Relaxed structures from a DFT study of interstitial Si in TiO2 (I41/amd)

They can include metastable forms and reference structures, such as a clean host or a free molecule. Learned potentials proposed many of the starting structures, and made any amorphous part.

A periodic cell (O48SiTi24, charge +2), relaxed in DD-RSH-CAM with forces of up to 0.12 eV/Å left:
73
Lattice="0 0 9.58 -7.5551 7.5551 0 -9.4438 -1.8888 4.79" pbc="T T T"
Ti -3.644 2.775 1.121
Ti -7.541 6.622 1.216
O -5.673 2.785 1.513
O -9.444 6.575 1.615
O -3.814 2.784 3.031
O -7.54 2.744 3.081
O -11.333 6.504 3.136
O -7.558 6.516 3.147
Ti -9.435 2.751 3.435
Ti -5.635 2.756 3.518
Ti -9.458 6.583 3.546
Ti -5.668 -1 3.56
O -1.906 0.782 4.025
O -5.64 0.889 3.959
O -13.236 4.668 3.982
O -5.671 4.651 3.985
O -9.438 4.529 4.08
O -9.425 0.986 4.218
O -5.663 -1.001 5.514
O -13.18 2.787 5.505
O -5.702 2.772 5.494
O -9.433 -0.908 5.602
O -9.425 6.544 5.57
Ti -5.746 0.897 5.908
Ti -13.213 4.68 5.933
Ti -5.717 4.653 5.934
Ti -9.455 4.803 5.927
Si -9.425 0.799 5.957
Ti -1.918 0.958 5.984
O -9.423 2.635 6.051
O -11.24 0.842 6.275
O -7.607 0.826 6.29
O -3.771 0.896 6.382
O -15.11 4.681 6.395
O -11.336 4.71 6.405
O -7.559 4.695 6.412
O -9.378 0.746 7.79
O -5.686 0.89 7.871
O -1.884 0.944 7.947
Ti -9.449 2.738 7.9
O -13.232 4.642 7.935
O -5.665 4.688 7.941
O -9.438 4.712 7.974
Ti -7.468 0.721 8.328
Ti -11.397 0.784 8.327
Ti -3.765 0.934 8.317
Ti -15.123 4.611 8.359
Ti -11.442 4.804 8.378
Ti -7.462 4.818 8.396
O -7.676 2.793 8.712
O -3.791 2.786 8.744
O -7.515 -1.053 8.786
O -11.177 2.828 8.755
O -11.357 6.6 8.772
O -7.537 6.656 8.817
O -11.34 0.893 10.316
O -7.558 0.881 10.257
O -3.777 0.895 10.306
O -15.143 4.658 10.331
O -11.386 4.689 10.322
O -7.535 4.698 10.299
Ti -7.448 2.775 10.745
Ti -7.573 -1.013 10.779
Ti -11.423 2.798 10.772
Ti -11.35 6.594 10.77
O -5.679 -0.976 11.185
O -9.443 -0.94 11.222
O -13.244 2.776 11.151
O -9.455 2.772 11.179
O -7.567 -0.953 12.736
O -11.346 2.77 12.688
Ti -9.433 -0.936 13.173
Ti -13.229 2.791 13.156
